DFT results

We ran r2SCAN+D4 on Al$_{4}$GaN$_{5}$ [No. 71] (biaxial ε$_{∥}$ = -3.6%, (001) plane) and found that its computed E$_{g}$ (direct) is 3.833 eV.
When Al3PSb2 [P3m1] is calculated with LC-ωPBE, the computed E$_{g}$ (direct) is 5.445 eV.
We ran HSE12 on Sn3Ge2SiN8 [R3m] (at 1.5 GPa) and found that its computed E$_{g}$ (direct) is 2.401 eV.
When Cl$_{2}$FRb [No. 123] (+0.5% [100] uniaxial strain) is calculated with BEEF-vdW, the computed E$_{g}$ (direct) is 2.481 eV.
We ran HISS on InLu$_{2}$N$_{5}$Sc$_{2}$ [No. 160] and found that its computed E$_{g}$ (direct) is 2.866 eV.
When double perovskite Ba2ScNbO6 [Fm-3m] is calculated with HSE06, the computed E$_{g}$ (direct) is 4.196 eV.
When ScSbSe3 [P21/m] (+2% uniaxial strain along [100]) is calculated with r²SCAN, the computed E$_{g}$ (direct) is 1.046 eV.
When CsF$_{6}$LiPt [No. 149] is calculated with DD-RSH-CAM, the computed E$_{g}$ (direct) is 9.752 eV.
We ran HSE06 on AlAsGa$_{2}$P$_{2}$ [No. 8] (-0.8% [100] uniaxial strain) and found that its computed E$_{g}$ (direct) is 2.238 eV.
We ran CAM-B3LYP on BaCsIO$_{6}$Sr [No. 146] and found that its computed E$_{g}$ (direct) is 7.215 eV.
When AgInMg$_{2}$Se$_{4}$ [No. 121] (external pressure of 2 GPa) is calculated with HSE06, the computed E$_{g}$ (direct) is 2.303 eV.
When Ga$_{7}$NP$_{6}$ [No. 119] is calculated with DD-r2SCANH, the computed E$_{g}$ (direct) is 1.739 eV.
We ran MVS on orthorhombic Mg3SSeTe [Imm2] and found that its computed E$_{g}$ (direct) is 3.240 eV.
When LiNaRb$_{2}$Se$_{2}$ [No. 115] is calculated with GW (G0W0@r2SCAN), the computed E$_{g}$ (direct) is 4.146 eV.
When BaSrTe$_{2}$ [No. 166] (-1.5% [11-20] uniaxial strain) is calculated with RS-DDH, the computed E$_{g}$ (direct) is 3.239 eV.
We ran TM on As$_{4}$B$_{5}$N [No. 44] and found that its computed E$_{g}$ (direct) is 0.571 eV.
We ran r²SCAN on CuOScTe [No. 129] and found that its computed E$_{g}$ (direct) is 1.195 eV.
We ran LDA on zinc blende GeSi [No. 216] and found that its computed E$_{g}$ (direct) is 1.455 eV.
We ran BEEF-vdW on H$_{2}$RbSn [No. 5] and found that its computed E$_{g}$ (direct) is 1.739 eV.
We ran MN15-L on AtCl$_{2}$Li$_{3}$ [No. 44] (biaxial ε$_{∥}$ = -2.4%, (001) plane) and found that its computed E$_{g}$ (direct) is 3.069 eV.
When Br$_{2}$CaCl$_{4}$CsIn [No. 5] is calculated with DD-r2SCANH, the computed E$_{g}$ (direct) is 6.783 eV.
We ran HSE06 on Ag$_{4}$Cl$_{5}$Na [No. 139] (+0.75% [001] uniaxial strain) and found that its computed E$_{g}$ (direct) is 3.934 eV, its elastic strain energy is 0.114 meV per atom and its uniaxial stress σ (positive in tension) is 0.222 GPa.
We ran PBEsol on LiRhS2 [P-3m1] (+4.5% shear strain between [0001] and [1-100]) and found that its computed E$_{g}$ (direct) is 0.967 eV.
We ran sX-LDA on Sn4S7Se [R3m] (at 4.5 GPa) and found that its computed E$_{g}$ (direct) is 1.277 eV.
We ran r2SCAN+rVV10 on GaIn$_{3}$P$_{2}$Sb$_{2}$ [No. 8] (external pressure of 3 GPa) (remark: doubtful: the gap is so narrow that the bands may be crossed or inverted) and found that its computed E$_{g}$ (direct) is 0.122 eV.
We ran r²SCAN on CN [Pnnm] (-4.5% biaxial strain in the (010) plane, other dimensions held) and found that its computed E$_{g}$ (direct) is 5.636 eV.
When CdO$_{6}$PbTe [No. 149] is calculated with AM05, the computed E$_{g}$ (direct) is 1.106 eV.
We ran HSE06 on Ga$_{5}$Sb$_{3}$Se$_{3}$ [No. 25] (same cell size and shape as Al$_{5}$Sb$_{3}$Se$_{3}$) and found that its computed E$_{g}$ (direct) is 0.773 eV.
We ran HSE06 on Ag$_{2}$Nb$_{5}$O$_{16}$Ta [No. 1] and found that its computed E$_{g}$ (direct) is 3.280 eV.
We ran HSE06 on MgSiN2 [P3m1] and found that its computed E$_{g}$ (direct) is 2.968 eV. In the lab, MgSiN2 (Pna21) shows a smallest direct gap of 6.35 eV (film, optical transmittance).
We ran LDA on Ga$_{2}$Mg$_{3}$O$_{6}$ [No. 160] and found that its computed E$_{g}$ (direct) is 2.673 eV.
When LiAg2In3O6 [C2/m] is calculated with mTASK, the computed E$_{g}$ (direct) is 2.003 eV.